First-principles data

| crystal | space group | system | expt. | functional | remark | result |
|---|---|---|---|---|---|---|
| Hg₃TeSe₂ | No. 36 | - | - | r2SCAN meta-GGA | - | longest Se bond length in the first coordination shell 2.695 Å |
| MoCo₃Si₄ | No. 146 | -1.5% biaxial strain in the (10-10) plane | - | MACE-MPA-0 (machine-learned potential) | - | cell volume per atom 11.6 Å3/atom |
| C6H6O7 | P212121 | at 0.5 GPa | C6H6O7 (P212121) at ambient pressure: volume = 9.64 Å³/atom (292 K, diffraction) | r²SCAN+D3(BJ) | - | cell volume per atom 9.0 Å3/atom |
| Ni₃Pt₄Cu | No. 123 | at 10 GPa | - | HSE06 hybrid DFT | doubtful | cell volume per atom 13.0 Å3/atom |